{"compound": "monoclinic ordered LaP0.25As0.25Sb0.5", "space_group": "P2/m, monoclinic", "system": "uniaxial strain ε = -0.5% along [001]", "method": "r2SCAN+D3(BJ)-ATM+SOC", "density of states within about 0.2 eV of the Fermi level [states/eV per atom]": 0.081}
{"compound": "SrErIr4", "space_group": "F-43m", "method": "HISS", "computed band gap [eV]": 0.00}
{"compound": "LaBr2", "space_group": "R3m", "system": "-1.2% biaxial strain in the (0001) plane", "method": "vdW-DF3-opt1", "volume [Å³/atom]": 32.0, "measured": "unstrained LaBr2 (P63/mmc): volume 33.71 Å³/atom (diffraction)"}
{"compound": "monoclinic SrSbN", "space_group": "P2_1/m, monoclinic", "method": "DFT-r2SCAN", "volume [Å³/atom]": 24.1}
{"compound": "Mg2HgZnTe4", "space_group": "P3m1", "method": "PET-OMat-S (machine-learned potential)", "formation energy [eV/atom]": -0.58}
{"compound": "GaN", "system": "shear strain of +6.75% between the [11-20] and [1-100] directions", "method": "HSE06+BSE", "refractive index at 589 nm with excitons": 2.471, "measured": "unstrained GaN (wurtzite, P63mc): refractive index 2.3 (infrared)"}
{"compound": "trigonal ordered GaP0.5As0.25Sb0.25", "space_group": "P3m1, trigonal", "method": "PET-OMat-S (machine-learned potential)", "volume [Å³/atom]": 23.8}
{"compound": "InGaPSb", "space_group": "Pmn21", "method": "DFT-r2SCAN", "volume [Å³/atom]": 26.9}
{"compound": "cubic Zr6ZnSn", "space_group": "Pm-3, cubic", "method": "DFT-r2SCAN", "resistivity at 300 K [μΩ cm]": 70.5}
{"compound": "orthorhombic CoGe2", "space_group": "Pnnm, orthorhombic", "method": "DFT-HSE06", "lowest optical phonon at the zone centre (negative if imaginary) [cm⁻¹]": 77.75}
{"compound": "rhombohedral Ge2MoSiO6", "space_group": "R3, rhombohedral", "method": "DFT-r2SCAN", "remark": "doubtful: it includes the strain energy of another functional's geometry", "formation energy [eV/atom]": -1.85}
{"compound": "In3SbTe2", "space_group": "P-3m1", "method": "DFT-PBEsol", "resistivity at 300 K [μΩ cm]": 15.1}